DFT results

Calculations on PbCdSnTe3 (Cm) (+3% uniaxial strain along [100]) with PBEsol yield a lattice constant a of 19.86 Å, a lattice constant b of 4.413 Å, a lattice constant c of 8.783 Å, a density of 7.322 g/cm³, a mean distance to the nearest neighbour of 3.053 Å and a shortest distance from Sn to its first shell of neighbours of 3.067 Å.

With r²SCAN, we obtain for VTiSi₄ (F222) ((100) biaxial strain, ε = -1%) a lattice constant a of 4.681 Å, a lattice constant b of 8.010 Å, a lattice constant c of 8.322 Å, a density of 4.495 g/cm³, a mean distance to the nearest neighbour of 2.469 Å and a shortest distance from Si to its first shell of neighbours of 2.460 Å.

With rev-vdW-DF2, we obtain for Ge₂SbGaTe₅ (P3m1) ((0001) biaxial strain, ε = +2%) a lattice constant a of 4.278 Å, a lattice constant c of 16.30 Å, a density of 6.263 g/cm³, a mean distance to the nearest neighbour of 2.947 Å, a shortest distance from Sb to its first shell of neighbours of 3.017 Å and a longest distance from Sb to its first shell of neighbours of 3.209 Å.

With PBE+D3(BJ), we obtain for ordered MoS₁.₅Se₀.₅ (P3m1) (uniaxially strained by +0.5% along [1-100]) a lattice constant a of 3.190 Å, a lattice constant c of 12.22 Å, a density of 5.675 g/cm³, a mean distance to the nearest neighbour of 2.421 Å, a shortest distance from Mo to its first shell of neighbours of 2.397 Å and a longest distance from Mo to its first shell of neighbours of 2.522 Å.

With PBE, we obtain for CrVNi₃Sb₄ (P6₃/mmc) a lattice constant a of 8.363 Å and a lattice constant c of 5.189 Å.

With PBEsol, we obtain for NiTa₃Si₄ (Pm) ((001) biaxial strain, ε = -1.5%) a lattice constant a of 4.821 Å, a lattice constant b of 3.687 Å, a lattice constant c of 6.574 Å, a density of 10.32 g/cm³, a mean distance to the nearest neighbour of 2.382 Å and a shortest distance from Ni to its first shell of neighbours of 2.192 Å.

Calculations on AlGa₂PSb₂ (P3m1) ((0001) biaxial strain, ε = +1.5%) with r²SCAN yield a lattice constant a of 4.256 Å, a lattice constant c of 10.24 Å, a density of 4.559 g/cm³, a mean distance to the nearest neighbour of 2.527 Å, a shortest distance from Sb to its first shell of neighbours of 2.629 Å and a longest distance from Sb to its first shell of neighbours of 2.667 Å.

Calculations on tetragonal Fe₂BaAs₂ ((110) biaxial strain, ε = -1.5%) with PBE (remark: doubtful) yield a lattice constant a of 3.960 Å, a lattice constant c of 12.43 Å, a density of 6.796 g/cm³, a mean distance to the nearest neighbour of 2.523 Å, a shortest distance from As to its first shell of neighbours of 2.314 Å and a longest distance from As to its first shell of neighbours of 2.314 Å. In the lab, unstrained Fe2BaAs2 (tetragonal ThCr2Si2-type, I4/mmm) shows a = 3.962, c = 13.017 Å (powder, 297 K, X-ray diffraction).

With PBE, we obtain for Y2CoGa8 (P4/mmm) (-1% uniaxial strain along [001]) a lattice constant a of 4.256 Å, a lattice constant c of 11.04 Å, a density of 6.599 g/cm³, a mean distance to the nearest neighbour of 2.761 Å, a shortest distance from Ga to its first shell of neighbours of 2.485 Å and a longest distance from Ga to its first shell of neighbours of 3.024 Å. Measurements on unstrained Y2CoGa8 (tetragonal Ho2CoGa8 type, P4/mmm) find a = 4.249, c = 11.053 Å (powder XRD).

With PBEsol, we obtain for ordered Sn₀.₂₅Si₀.₇₅O₂ (P2/m) ((001) biaxial strain, ε = +1.6%) a lattice constant a of 4.379 Å, a lattice constant b of 2.862 Å, a lattice constant c of 8.637 Å, a density of 5.078 g/cm³, a mean distance to the nearest neighbour of 1.814 Å and a shortest distance from Si to its first shell of neighbours of 1.781 Å.

Calculations on Mn₂Cr₂RbO₈ (C2/m) with PBE+U yield a lattice constant a of 14.00 Å, a lattice constant b of 2.994 Å, a lattice constant c of 9.790 Å and a β of the conventional cell of 133.3 °.

With PBEsol, we obtain for AgSbS₂ (Pmmm) a lattice constant a of 3.508 Å, a lattice constant b of 3.754 Å, a lattice constant c of 7.206 Å, a density of 5.139 g/cm³, a mean distance to the nearest neighbour of 2.494 Å and a shortest distance from Sb to its first shell of neighbours of 2.687 Å. Experiment gives AgSbS2 (miargyrite, C2/c) a density of 5.2 g/cm³.